Computed values

1. magnesium zinc oxide Mg4ZnO5 [Immm], -3% (010) biaxial strain: DFT-PBEsol volume 9 Å³/atom
2. titanium monoarsenide [P-6m2]: DFT-PBEsol volume 17 Å³/atom
3. delafossite ScCuO2 [R-3m]: DFT-HSE06 volume 13 Å³/atom; vs experiment: volume = 12.75 Å³/atom (diffraction)
4. Sc3RuAg2 intermetallic [P4/mmm], +2% [001] uniaxial strain: rev-vdW-DF2 volume 19 Å³/atom
5. barium yttrium oxide Ba2YO4 [I4/mmm]: AM05 volume 18 Å³/atom
6. Bi2Se2Te [Immm]: GFN1-xTB (tight binding) volume 30 Å³/atom; vs experiment: Bi2Se2Te (R-3m): volume = 29.43 Å³/atom (diffraction)
7. Ni2In-type dimagnesium stannide: r²SCAN+rVV10 volume 23 Å³/atom; vs experiment: Mg2Sn (Fm-3m): volume = 25.80 Å³/atom (diffraction)
8. bismuth sulphide [C2/m]: r²SCAN+rVV10 volume 26 Å³/atom; vs experiment: Bi2S3 (Pnma): volume = 25.11 Å³/atom (diffraction)
9. calcium tin telluride CaSnTe2 [C2/m]: DFT-HSE06 volume 32 Å³/atom
10. Hf3STe5 [R3]: r²SCAN+D3(BJ) volume 30 Å³/atom
11. ZnGeN2 [P63/mmc]: PET-OMat-S (machine-learned potential) volume 14 Å³/atom; vs experiment: ZnGeN2 (Pna21): volume = 11.40 Å³/atom (diffraction)
12. NbIr [P4/mmm]: DFT (LDA) volume 15 Å³/atom; vs experiment: volume = 15.68 Å³/atom (diffraction)
13. hafnium zirconium tin sulfide HfZrSnS6 [Cm]: PET-MAD-S 1.6+D3(BJ) (machine-learned potential) volume 23 Å³/atom
14. Cu6InGa intermetallic [P-6m2]: PET-MAD-S 1.6 (machine-learned potential) volume 13 Å³/atom
15. silver mercury gallium telluride AgHg2GaTe4 [I-42m], +1.2% (001) biaxial strain: PET-OMAD-S+D3(BJ) (machine-learned potential) volume 31 Å³/atom
16. R-diniobium pentoxide, -3% [001] uniaxial strain: PET-OMat-S (machine-learned potential) volume 14 Å³/atom; vs experiment: unstrained Nb2O5 (C2/m): volume = 14.64 Å³/atom (diffraction)
17. Ir2BiSbP2 [P21]: BEEF-vdW volume 20 Å³/atom
18. Cu8Al intermetallic [I4/mmm]: DFT-HSE06 volume 12 Å³/atom
19. TiNb5 intermetallic [Cmmm], pressurized to 2.5 GPa: DFT-r2SCAN volume 18 Å³/atom
20. cadmium zinc selenide CdZn4Se5 [R3m], -1.5% (0001) biaxial strain: DFT-PBEsol volume 23 Å³/atom
21. Ga4Al2PSb5 [P3m1]: r²SCAN0 volume 27 Å³/atom
22. barium gold silicide BaAuSi [Pmma]: DFT-PBEsol volume 26 Å³/atom
23. Al3As2Sb [P3m1], -1% (0001) biaxial strain: DFT-r2SCAN volume 25 Å³/atom
24. barium zirconium trisulfide [Cmmm]: DFT-PBEsol volume 25 Å³/atom